We ran PBE on nickel oxide (R-3m) ((0001) plane strained biaxially by +3%) and found that its maximum local spin moment is 1.356 μ_B, its strain energy is 12.43 meV atom⁻¹ and its ⟨σ_∥⟩ (tension positive) is 7.222 GPa. Experiment gives unstrained NiO (R-3m) an ordered moment of 1.94 μB (for Ni, 2 K, neutron powder diffraction).
We ran PBE+U on FeIn3Li4O8 (C2/m) and found that its maximum local spin moment is 4.290 μ_B.
We ran PBE+U on IrMnBa3O6 (R-3c) and found that its maximum local spin moment is 4.510 μ_B.
We ran PBE on MnTiBa2O6 (Fm-3m) (remark: not the ground state) and found that its maximum local spin moment is 2.702 μ_B.
When VNiNa2O4 (Imma) is calculated with PBE+U, the maximum local spin moment is 1.760 μ_B.
When CrZrNbN3 (I4mm) ((001) plane strained biaxially by -0.5%) is calculated with PBE (remark: doubtful: differences from other cells or methods may come from unequal k-meshes, smearings or other settings), the maximum local spin moment is 2.152 μ_B.
When AgCrMo3O8 (Cm) is calculated with PBE+U, the maximum local spin moment is 3.030 μ_B.
We ran PBE on ZnMn2CdTe4 (R3m) (uniaxial [11-20] strain of +1.6%) and found that its maximum local spin moment is 4.298 μ_B, its strain energy is 0.964 meV atom⁻¹ and its uniaxial normal stress (compression negative) is 0.604 GPa.
We ran PBEsol on spinel zinc manganite (uniaxial [001] strain of -1.2%) (remark: not the ground state) and found that its maximum local spin moment is 3.617 μ_B, its strain energy is 0.600 meV atom⁻¹ and its uniaxial normal stress (compression negative) is -1.332 GPa.
We ran PBE+U on InGd3O6 (R-3) and found that its maximum local spin moment is 6.840 μ_B.
When VTl2CS (P-6m2) is calculated with HSE06, the maximum local spin moment is 1.528 μ_B.
We ran PBE on KCrS2 (R-3m) (spins ferromagnetic) and found that its maximum local spin moment is 2.952 μ_B. Experimentally, KCrS2 (R-3m) has an ordered moment of 3.04 μB (for Cr, powder neutron diffraction).